DFT results

| Compound | Symmetry | Case | Functional | Remark | Result | expt. |
|---|---|---|---|---|---|---|
| BaLaTi2O6 | P4/mmm | Y substituting for Ba, 1 in 4 | r2SCAN+SOC | - | average DOS within approximately ±0.4 eV of the Fermi level 0.321 states/eV per atom | - |
| Mo3TaSe7Cl | Amm2, No. 38 | small pair separation | optB88-vdW | doubtful: it includes the strain energy of another functional's geometry | pairwise interaction energy ΔE_int (positive = repulsive) 0.272 eV | - |
| Sc2MgO | R3m, No. 160 | - | PBEsol | - | average volume per atom 17.0 A^3/atom | - |
| CoSr2O2Cl2 | I4/mmm, No. 139 | Cu_Co defect, 1/5 substitution | r2SCAN | - | a 4.028 angstrom; cell length c 15.35 angstrom; ⟨d⟩ from the doped site to its 4 NNs 2.008 angstrom; ΔV_atom/V_atom 0.247 % | - |
| Ag3SrSe3 | R-3, No. 148 | Bi_Ag defect, 1/12 substitution | r2SCAN | - | average DOS within approximately ±0.4 eV of the Fermi level 0.448 states/eV per atom | - |
| tetradymite-type Bi2Te2Se | R-3m, No. 166 | Re_Bi defect, 1/14 substitution | r2SCAN0 | doubtful: the run may have ended in a false, metastable or unconverged electronic or spin state | largest atomic spin magnetic moment 2.526 μB | - |
| InGaAl2Sb4 | P-42m | Ge substituting for In, 1 in 6 | PBEsol | - | substitutional energy 0.33 eV | - |
| MgCdSeTe | Cc | - | PBEsol | without LO-TO splitting | top zone-centre optical mode 282 1/cm | - |
| Ag2GeS3 | Cmc21, No. 36 | - | HSE06 | - | average volume per atom 22.6 A^3/atom | volume 22.06 Å³/atom (diffraction) |
| CrNa3H6 | R-3, No. 148 | Zn_Cr defect, 1/7 substitution | optPBE-vdW | - | net spin magnetization integrated over the cell 19 μB; largest atomic spin magnetic moment 2.843 μB | - |
| YTi2Co2 | I4/mmm | (100) surface, 4.1 Å film | SevenNet-0 (machine-learned potential) | - | specific surface energy 1.45 J m-2 | - |
| CdBeSe2 | P-4m2, No. 115 | V_Cd^{0} defect, 32-atom cell, μi = μi(pure element) | TPSS | doubtful: it includes the strain energy of another functional's geometry | defect formation energy 2.34 eV | - |